Task: estimate the MACE-MPA-0 (machine-learned potential) result for MnCoPtPd [Pmmm, #47].
Answer: shear modulus (VRH average) 80.63 GPa, modulus of elasticity (Hill average) 209.9 GPa, ν_H 0.302, v_L (polycrystal) 4.823 km s⁻¹, isotropic aggregate V_S 2.571 km s⁻¹ and Debye temperature Θ_D from the average sound velocity 353.6 K

Task: estimate the PET-MAD-S 1.6 (machine-learned potential) result for Cs₄WSeO₆ [P3, #143].
Answer: shear modulus (VRH average) 7.21 GPa, modulus of elasticity (Hill average) 19.59 GPa, second-order elastic constant C11 39.45 GPa, second-order elastic constant C12 19.68 GPa, second-order elastic constant C13 15.99 GPa and second-order elastic constant C33 29.72 GPa

Q: What does SevenNet-0 (machine-learned potential) give for Zn2InAl3O8 [R-3m]?
A: The shear modulus (VRH average) is 75.90 GPa, the modulus of elasticity (Hill average) is 197.9 GPa, the second-order elastic constant C11 is 281.7 GPa, the second-order elastic constant C12 is 113.5 GPa, the second-order elastic constant C13 is 100.4 GPa and the second-order elastic constant C33 is 321.8 GPa.

Q: What does MACE-MPA-0 (machine-learned potential) give for SnCSi₆ [R3m, #160]?
A: The shear modulus (VRH average) is 28.54 GPa, the modulus of elasticity (Hill average) is 75.83 GPa, the second-order elastic constant C11 is 107.8 GPa, the second-order elastic constant C12 is 46.82 GPa, the second-order elastic constant C13 is 56.56 GPa and the second-order elastic constant C33 is 133.1 GPa.

Q: What does DFT (PBEsol) give for InGa2As3 [P63mc]?
A: The shear modulus (VRH average) is 34.17 GPa, the modulus of elasticity (Hill average) is 86.75 GPa, the second-order elastic constant C11 is 110.1 GPa, the second-order elastic constant C12 is 42.42 GPa, the second-order elastic constant C13 is 30.60 GPa and the second-order elastic constant C33 is 137.2 GPa.

Q: What does DFT (r2SCAN) give for Sc2LuAlO6 [R3]?
A: The shear modulus (VRH average) is 90.03 GPa, the modulus of elasticity (Hill average) is 234.1 GPa, the second-order elastic constant C11 is 343.2 GPa, the second-order elastic constant C12 is 161.9 GPa and the second-order elastic constant C13 is 121.1 GPa.

Task: estimate the PET-OMat-S (machine-learned potential) result for platinum dialuminide [Fm3̄m, #225] (on the lattice of PtIn2).
Answer: shear modulus (VRH average) 28.06 GPa, modulus of elasticity (Hill average) 62.52 GPa, second-order elastic constant C11 57.85 GPa, second-order elastic constant C12 11.57 GPa, second-order elastic constant C44 31.92 GPa and ν_H 0.114

Q: What does MACE-MPA-0 (machine-learned potential) give for SnGeSi₂O₈ [C2, #5]?
A: The shear modulus (VRH average) is 24.58 GPa and the modulus of elasticity (Hill average) is 50.38 GPa.

Task: estimate the MACE-MPA-0 (machine-learned potential) result for NiSiAs [F4̄3m, #216] (remark: doubtful: the cell is unstable against strain in DFT).
Answer: shear modulus (VRH average) 16.58 GPa, modulus of elasticity (Hill average) 47.64 GPa, second-order elastic constant C11 164.4 GPa, second-order elastic constant C12 105.9 GPa, second-order elastic constant C44 11.11 GPa and ν_H 0.437

Task: estimate the DFT (r2SCAN) result for ordered Si₀.₅Sn₀.₅ [P6̄m2, #187].
Answer: shear modulus (VRH average) 41.73 GPa, modulus of elasticity (Hill average) 102.7 GPa, second-order elastic constant C11 127.6 GPa, second-order elastic constant C12 37.58 GPa and second-order elastic constant C13 22.82 GPa

Task: estimate the GFN1-xTB (tight binding) result for In₆GaAlN₈ [P3m1, #156].
Answer: shear modulus (VRH average) 33.03 GPa, modulus of elasticity (Hill average) 87.33 GPa, second-order elastic constant C11 130.1 GPa, second-order elastic constant C12 60.27 GPa, second-order elastic constant C13 52.58 GPa and second-order elastic constant C33 145.2 GPa

Task: estimate the DFT (PBE) result for TiSiO4 [F-43m].
Answer: shear modulus (VRH average) 26.16 GPa, modulus of elasticity (Hill average) 72.80 GPa, second-order elastic constant C11 134.8 GPa, second-order elastic constant C12 100.4 GPa and second-order elastic constant C44 34.64 GPa

Task: estimate the MACE-MPA-0 (machine-learned potential) result for yttrium orthoaluminate [R32, #155].
Answer: shear modulus (VRH average) 75.20 GPa, modulus of elasticity (Hill average) 197.1 GPa, second-order elastic constant C11 305.6 GPa, second-order elastic constant C12 140.6 GPa, second-order elastic constant C13 114.1 GPa and second-order elastic constant C33 234.0 GPa

Task: estimate the MACE-MPA-0 (machine-learned potential) result for BaCaGe₂O₆ [P4/mmm, #123].
Answer: shear modulus (VRH average) 104.4 GPa, modulus of elasticity (Hill average) 256.8 GPa, second-order elastic constant C11 255.7 GPa, second-order elastic constant C12 122.2 GPa, second-order elastic constant C13 107.2 GPa and second-order elastic constant C33 245.5 GPa

Q: What does PET-OMat-S (machine-learned potential) give for gallium nitride (on the lattice of AlN)?
A: The shear modulus (VRH average) is 111.0 GPa, the modulus of elasticity (Hill average) is 291.4 GPa, the second-order elastic constant C11 is 420.8 GPa, the second-order elastic constant C12 is 196.3 GPa, the second-order elastic constant C13 is 163.5 GPa and the second-order elastic constant C33 is 450.0 GPa.
Experimentally, unstrained GaN (P63mc) has a shear modulus of 120 GPa (isotropic average), a Young's modulus of 308 GPa (single crystal), a C13 of 106 GPa (single crystal, 300 K) and a C33 of 398 GPa (single crystal, 300 K). Experimentally, unstrained GaN (wurtzite, P63mc) has a C11 of 359.4 GPa (single crystal, 303 K, resonant ultrasound spectroscopy with laser-Doppler interferometry) and a C12 of 129.2 GPa (single crystal, 303 K, resonant ultrasound spectroscopy with laser-Doppler interferometry).

Task: estimate the PET-OMat-S+D3(BJ) (machine-learned potential) result for In3Ga2AlAs6 [P3m1].
Answer: shear modulus (VRH average) 29.18 GPa, modulus of elasticity (Hill average) 75.42 GPa, second-order elastic constant C11 100.9 GPa, second-order elastic constant C12 45.39 GPa, second-order elastic constant C13 31.98 GPa and second-order elastic constant C33 124.9 GPa